Calculations on a germanium substitutional on antimony (Ge_Sb) in Sn2Sb2Se5 (space group P-3m1) (1/8 substitution) with HSE06 yield a calculated largest energy gap near the Fermi level of 0.355 eV and a calculated E_LUMO − E_HOMO of 0.000 eV.
Calculations on an oxygen substitutional on chlorine (O_Cl) (site 3 of 3) in TiN3Cl3 (space group P-1) (doped with 16.7% oxygen) with rVV10 yield a calculated largest energy gap near the Fermi level of 1.865 eV and a calculated E_LUMO − E_HOMO of 0.000 eV.
With HSE06, we obtain for I substituting for Te (next to 4 Ge and 2 Sn) in Sn3Ge3Se4Te2 (space group Cm) (1 in 6) a calculated largest energy gap near the Fermi level of 0.391 eV and a calculated E_LUMO − E_HOMO of 0.000 eV.
Calculations on monoclinic indium germanate with GW (G0W0 from r²SCAN) yield a calculated largest energy gap near the Fermi level of 3.999 eV and a calculated E_LUMO − E_HOMO of 3.999 eV. In the lab, it shows a band gap of 4.43 eV.
With r²SCANh, we obtain for a neutral gallium-on-aluminum antisite (Ga_Al) (site 2 of 2) in indium gallium aluminum antimonide (InGa3Al2Sb6) (space group C2) (supercell size: 36 atoms) a calculated largest energy gap near the Fermi level of 1.043 eV and a calculated E_LUMO − E_HOMO of 1.043 eV.
With r2SCAN, we obtain for a lead substitutional on silicon (Pb_Si) (site 5 of 5) in 15R-silicon carbide (1/35 substitution) a calculated largest energy gap near the Fermi level of 2.410 eV and a calculated E_LUMO − E_HOMO of 2.410 eV. Experimentally, undoped SiC (15R, R3m) has a band gap of 3.0 eV (indirect).
Calculations on a niobium substitutional on hafnium (Nb_Hf) in hafnium zirconium sulfide (HfZr2S6) (space group R-3) (1/4 substitution) with HSE06+D3(BJ) yield a calculated largest energy gap near the Fermi level of 1.319 eV and a calculated E_LUMO − E_HOMO of 0.000 eV.
Calculations on a silver substitutional on copper (Ag_Cu) in potassium sodium copper phosphide (KNa2Cu3P2) (space group R-3m) (1/12 substitution) with HSE06 yield a calculated largest energy gap near the Fermi level of 1.269 eV and a calculated E_LUMO − E_HOMO of 1.269 eV.
Calculations on a cobalt substitutional on lead (Co_Pb) in pyrite-type lead dioxide (1/8 substitution) with HSE06 yield a calculated largest energy gap near the Fermi level of 0.448 eV and a calculated E_LUMO − E_HOMO of 0.448 eV. Experiment gives undoped PbO2 (β, P42/mnm) an optical gap of 1.7 eV.
With HSE06, we obtain for a zinc substitutional on copper (Zn_Cu) in rubidium copper oxide (RbCuO) (space group I4/mmm) (1/12 substitution) (remark: doubtful: the cells may be in different spin or electronic states, so their differences needn't come from the stated change) a calculated largest energy gap near the Fermi level of 2.171 eV.
With LAK, we obtain for thallium aluminum iodide (TlAlI4) (space group P21/c) a calculated largest energy gap near the Fermi level of 3.940 eV and a calculated E_LUMO − E_HOMO of 3.940 eV.
With HSE06, we obtain for a manganese substitutional on zinc (Mn_Zn) (4-fold site) in tetragonal zinc orthotitanate (1/8 substitution) a calculated largest energy gap near the Fermi level of 3.505 eV, a calculated E_LUMO − E_HOMO of 3.505 eV, a net spin magnetisation per cell of 5 μB and a max. atomic spin moment m_s of 4.257 μB. When undoped Zn2TiO4 (cubic inverse spinel, Fd-3m) is measured, the optical gap is 3.56 eV (direct Tauc plot, phase assigned within multiphase powder, diffuse reflectance Tauc plot).
With DD-RSH-CAM, we obtain for cubic perovskite barium zirconate a calculated largest energy gap near the Fermi level of 5.950 eV and a calculated E_LUMO − E_HOMO of 5.950 eV. When BaZrO3 (Pm-3m) is measured, the band gap is 5.0 eV (perovskite, powder, optical spectroscopy).
With PBEsol, we obtain for a neutral oxygen interstitial defect (O_i) in sodium copper sulfide (NaCuS) (space group P63/mmc) (supercell size: 24 atoms) a calculated largest energy gap near the Fermi level of 0.362 eV and a calculated E_LUMO − E_HOMO of 0.362 eV.
Calculations on cesium lead chloride (CsPb2Cl5) (space group Immm) with HSE06 yield a calculated largest energy gap near the Fermi level of 4.314 eV and a calculated E_LUMO − E_HOMO of 4.314 eV. Experiment gives CsPb2Cl5 (tetragonal layered, I4/mcm) an optical gap of 4.27 eV (optical absorption).
With DD-RSH-CAM, we obtain for a zirconium substitutional on titanium (Zr_Ti) (site 2 of 3) in strontium lead titanium oxide (SrPb2Ti3O9) (space group Pm) (1/6 substitution) a calculated largest energy gap near the Fermi level of 4.276 eV and a calculated E_LUMO − E_HOMO of 4.276 eV.
With HSE06, we obtain for Ti substituting for Sc in ScAlO3 perovskite (space group Pnma) (1 in 8) (remark: doubtful) a calculated largest energy gap near the Fermi level of 3.124 eV.
Calculations on a platinum substitutional on boron (Pt_B) in w-boron nitride (space group P63mc) (1/24 substitution) with DD-RSH-CAM yield a calculated largest energy gap near the Fermi level of 2.776 eV, a calculated E_LUMO − E_HOMO of 2.290 eV, a net spin magnetisation per cell of 1 μB and a max. atomic spin moment m_s of 0.527 μB. In experiments on undoped BN (h-BN, P63/mmc), the band gap is 6.1 eV.
Calculations on Ba3Si2As4 (space group C2/c) with PBEsol yield a calculated largest energy gap near the Fermi level of 0.701 eV and a calculated E_LUMO − E_HOMO of 0.701 eV.
Calculations on a boron substitutional on silicon (B_Si) (site 2 of 2) in HfSiC2 (space group P63mc) (1/12 substitution) with PBEsol (remark: doubtful: this method may have relaxed the cell to another structure than the given one) yield a calculated largest energy gap near the Fermi level of 0.622 eV and a calculated E_LUMO − E_HOMO of 0.000 eV.
Calculations on La5AgSe8 (space group I-4) with HSE06 yield a calculated largest energy gap near the Fermi level of 2.162 eV and a calculated E_LUMO − E_HOMO of 2.162 eV.
Calculations on a mercury substitutional on silver (Hg_Ag) in silver manganese fluoride (Ag2MnF6) (space group C2/m) (1/6 substitution) with HSE06 (remark: doubtful) yield a calculated largest energy gap near the Fermi level of 2.376 eV.
Calculations on a bismuth substitutional on sulfur (Bi_S) (site 2 of 6) in Mg3Cd4S6Se (space group Cm) (1/12 substitution) with HSE06 yield a calculated largest energy gap near the Fermi level of 0.996 eV, a calculated E_LUMO − E_HOMO of 0.996 eV, a net spin magnetisation per cell of 1 μB and a max. atomic spin moment m_s of 0.364 μB.
With DD-PBE0, we obtain for C substituting for N (next to 1 Mg and 3 Sc) in MgSc6SnN8 (space group P-42m) (1 in 16) a calculated largest energy gap near the Fermi level of 1.587 eV, a calculated E_LUMO − E_HOMO of 1.587 eV, a net spin magnetisation per cell of 1 μB and a max. atomic spin moment m_s of 0.549 μB.
Calculations on SrCaH2B5O10Cl (space group P1) with HSE06 yield a calculated largest energy gap near the Fermi level of 7.069 eV and a calculated E_LUMO − E_HOMO of 7.069 eV.
With r2SCAN, we obtain for a gold substitutional on cadmium (Au_Cd) in cadmium cyanamide (space group R-3m) (1/8 substitution) a calculated largest energy gap near the Fermi level of 1.046 eV and a calculated E_LUMO − E_HOMO of 0.321 eV.
Calculations on a neutral O vacancy (next to 1 V) in HfV2WO10 (space group P4) (28-atom cell) with HSE06 (remark: doubtful) yield a calculated largest energy gap near the Fermi level of 2.075 eV.
With LDA, we obtain for SiSe2 (space group P21/c) a calculated largest energy gap near the Fermi level of 2.302 eV and a calculated E_LUMO − E_HOMO of 2.302 eV. Measurements on SiSe2 (phase not stated) find a band gap of 2.4 eV.
With r²SCAN+D3(BJ), we obtain for a neutral In vacancy (site 4 of 8) in In8Te2Se3S3 (space group Pm) (32-atom cell) a calculated largest energy gap near the Fermi level of 0.988 eV and a calculated E_LUMO − E_HOMO of 0.000 eV.
Calculations on beryllium at a substitutional site (Be_S) (site 1 of 2) in sulfur (space group P32) (1/27 substitution) with r²SCAN+D3(BJ)-ATM yield a calculated largest energy gap near the Fermi level of 1.928 eV and a calculated E_LUMO − E_HOMO of 1.928 eV. Measurements on undoped S (Fddd) find a band gap of 2.65 eV (direct).
Calculations on Ba3SSe2 (space group P-3m1) with DD-PBE0 yield a calculated largest energy gap near the Fermi level of 3.192 eV and a calculated E_LUMO − E_HOMO of 3.192 eV.
Calculations on a neutral vacancy on the indium sublattice (V_In) (site 1 of 2) in cesium thallium indium iodide (CsTlIn2I4) (space group P2/m) (supercell size: 32 atoms) with HSE06 (remark: doubtful: a hybrid seldom loses a moment, so this one has probably kept a false state from its start) yield a calculated largest energy gap near the Fermi level of 2.429 eV, a calculated E_LUMO − E_HOMO of 0.000 eV, a net spin magnetisation per cell of 0.000 μB and a max. atomic spin moment m_s of 0.000 μB.